Calculated properties

When CsHf6Si6Sb4Te2 (#63) is calculated with r²SCAN+rVV10, the formation energy per atom is -0.66 eV/atom.

We ran r²SCAN+rVV10 on a (100) slab of Sr2BeAs2 (#72) and found that its specific surface energy is 0.70 J/m^2.

We ran r2SCAN on LuB3C3 (#193) and found that its formation energy per atom is -0.34 eV/atom.

When Zr3Rh2In2 (#139) is calculated with PBEsol, the formation energy per atom is -0.50 eV/atom.

We ran r2SCAN on Y12Bi3RhSe8 (#12) and found that its formation energy per atom is -1.70 eV/atom.

We ran r²SCAN+rVV10 on a (01-18) slab of SiS2F12 (#148) and found that its specific surface energy is 0.23 J/m^2.

When Bi3MoO6Cl3 (#11) is calculated with r²SCAN+D4, the cell volume per atom is 17.3 Å^3/atom.

When Rh4Zn2SnGe (#123) is calculated with r²SCAN+rVV10, the mass per unit volume is 10.84 g/cm3, the decomposition energy ΔEd (compound minus competing phases) is 32 meV per atom, the cohesive energy Ec is 4.81 eV/atom and the DOS at the Fermi level is 0.29 per eV per atom.

When Rh4Ga3Sn (P4/mmm) is calculated with PBEsol, the B0 is 198 GPa.

We ran r²SCAN+rVV10 on Rh3GaAs2 (#11) and found that its cell volume per atom is 15.3 Å^3/atom.

When NiNbO3 (P-1) is calculated with r²SCAN+rVV10, the formation energy per atom is -2.14 eV/atom.

When a (10-1) slab of Na2ScInS4 (#10) is calculated with r²SCAN+rVV10, the specific surface energy is 0.51 J/m^2.

We ran r2SCAN on Zr3Si3TeSe2 (#35) and found that its net magnetic moment μ is 0.00 μB/atom.

When CuTi4Se8 (#164) is calculated with r²SCAN+rVV10, the mass per unit volume is 5.54 g/cm3, the cohesive energy Ec is 4.69 eV/atom and the DOS at the Fermi level is 0.44 per eV per atom.

We ran r2SCAN on CsRb2Bi2ScO6 (#164) and found that its cell volume per atom is 20.6 Å^3/atom.

When Sr2Ni2ScO4Cl2F (#63) is calculated with r²SCAN+rVV10 (remark: or more), the heaviest principal electron mass is 50 mₑ and the effective hole mass mh* along the direction of largest mass is 50 mₑ.

We ran r2SCAN on Cs3V13O28F12 (#217) and found that its mass per unit volume is 3.49 g/cm3, its decomposition energy ΔEd (compound minus competing phases) is 38 meV per atom and its cohesive energy Ec is 5.39 eV/atom.

When ScZr6TaN8 (#225) is calculated with PBEsol, the formation energy per atom is -1.86 eV/atom.

We ran r²SCAN+rVV10 on KBa2PCl2 (P63/mmc) and found that its B0 is 27 GPa.

When Zn2SiO4 (R-3) is calculated with r²SCAN+rVV10, the net magnetic moment μ is 0.00 μB/atom.

When a (001) slab of La6Zn2O6Te2Se3 (#44) is calculated with r2SCAN, the specific surface energy is 0.70 J/m^2.

When CdZnBe2Te4 (#31) is calculated with r²SCAN+rVV10, the net magnetic moment μ is 0.00 μB/atom.

We ran r2SCAN on Zn22Be3S24 (#1) and found that its cell volume per atom is 19.1 Å^3/atom.

We ran r2SCAN on HfTi4N5 (#87) and found that its modulus of rigidity is 180 GPa and its Young's modulus is 447 GPa. When Ti0.8Hf0.2N (alloy, Fm-3m) is measured, the Young's modulus is 447 GPa (film, Berkovich nanoindentation).

When Ti16N17 (#187) is calculated with r2SCAN, the cell volume per atom is 9.5 Å^3/atom.

We ran r2SCAN on Sc2Ge2O7 (Fd-3m) and found that its B0 is 235 GPa.

We ran r2SCAN on HfHg (#129) and found that its B0 is 101 GPa.

We ran r2SCAN on BeIn2SiS4 (#13) and found that its formation energy per atom is -0.67 eV/atom.

When AgAlP2S6 (#163) is calculated with r²SCAN+rVV10, the cell volume per atom is 20.3 Å^3/atom.

We ran HSE06 on SrCu3O4 (Cmmm) and found that its computed smallest direct gap is 3.39 eV, its mass per unit volume is 5.27 g/cm3 and its decomposition energy ΔEd (compound minus competing phases) is 4 meV per atom.

When LaNb2Al4 (#139) is calculated with r2SCAN, the cell volume per atom is 19.4 Å^3/atom.

When Nd2GaAlO6 (P21/c) is calculated with HSE06 (remark: 4f moments left out), the net magnetic moment μ is 0.00 μB/atom.